Calculated properties

NbMoN2 (space group P-6m2), at 10 GPa by PBEsol => V/N 10.0 Å³ per atom
PbCdTe2 (space group R-3m), +1% biaxial strain in the (11-20) plane by PBEsol => V/N 30.2 Å³ per atom
NiAs-type PtSn (space group P63/mmc) by LDA => V/N 19.5 Å³ per atom [experiment: volume 19.78 Å³/atom (diffraction)]
YScAlN3 (space group Imm2) by PBE => theoretical Eg (direct) 1.022 eV
SnSiO4 (space group Pc), -1% biaxial strain in the (001) plane by HSE06@PBE => theoretical bandgap 4.49 eV
chalcopyrite CuInSe2 by LDA+U => theoretical bandgap 0.00 eV [experiment: band gap 1.04 eV (chalcopyrite)]
Cd2SSe (space group P3m1), at 10 GPa by PBE => theoretical bandgap 0.00 eV
CaAg (space group Cmcm) by r²SCAN => mean density of states in a window of roughly ±0.2 eV centred on EF 0.576 states/eV per atom, melting point 904.8 K [experiment: melting point 939 K]
Pd3Ni5 (space group P2/m), +2.25% shear strain between [100] and [010] by MEAM (force field) => strain-induced change in total energy 1.593 meV per atom, shear stress 1.796 GPa
ScTi3C4 (space group Cmmm), on the lattice of ScTi3N4 by PBEsol => mean density of states in a window of roughly ±0.2 eV centred on EF 0.248 states/eV per atom
Cd2STe (space group R3m) by r²SCAN => V/N 30.1 Å³ per atom
Y2CrMnO6 (space group P-6m2), +2.4% biaxial strain in the (10-10) plane by PBE => V/N 13.0 Å³ per atom
CaMn2Sb2 (space group P-3m1) by PBE => magnetic moment per atom 0.00 μB/atom
tetragonal PbTiO3 (space group P4mm), -1.2% uniaxial strain along [100] by PBE => length of lattice vector c 4.805 Å, ρ_calc 7.160 g/cm3, mean nearest-neighbor separation 1.991 Å, minimum distance from O to its nearest neighbors 1.748 Å, longest O bond length in the first coordination shell 1.997 Å, mean strain normal to the load axis 0.620 % [experiment: unstrained PbTiO3 (P4mm): density 7.72 g/cm³ (ceramic); unstrained PbTiO3 (tetragonal, P4mm): a = 3.902, c = 4.147 Å]
α-SnO (space group P4/nmm), -0.8% biaxial strain in the (001) plane by PBE+D3(BJ) => relative change in the (001) interplanar spacing 0.549 %
TiSiCSn (space group R3m) by vdW-DF-cx (remark: doubtful: it includes the strain energy of another functional's geometry) => enthalpy of formation 0.27 eV/atom
CsO3Cl (space group R3m) by PBE => V/N 21.6 Å³ per atom [experiment: volume 19.67 Å³/atom (298 K, diffraction)]
BiTlTe2 (space group I4/mcm) by PBEsol => V/N 33.2 Å³ per atom
Ba3ZrTi2O9 (space group P4mm) by PBEsol => V/N 13.4 Å³ per atom
K2As4S7 (space group C2/c) by PET-OMAD-S (machine-learned potential) => V/N 24.4 Å³ per atom
CoNiGeSi (space group Pmc21), -1% uniaxial strain along [001] by PBEsol => longest Ge bond length in the first coordination shell 2.695 Å, mean strain normal to the load axis 0.481 %
GeTe (space group P63mc) by rev-vdW-DF2 => theoretical bandgap 0.35 eV [experiment: GeTe (distorted rock salt, R3m): band gap 0.6 eV]
zinc blende GaP by LDA => V/N 19.6 Å³ per atom [experiment: volume 20.24 Å³/atom (diffraction)]
Cd4ZnO5 (space group R-3m), +1.6% biaxial strain in the (0001) plane by PBEsol => theoretical bandgap 0.00 eV [experiment: Cd0.8Zn0.2O (alloy, Fm-3m): optical gap 2.52 eV (film, Optical gap)]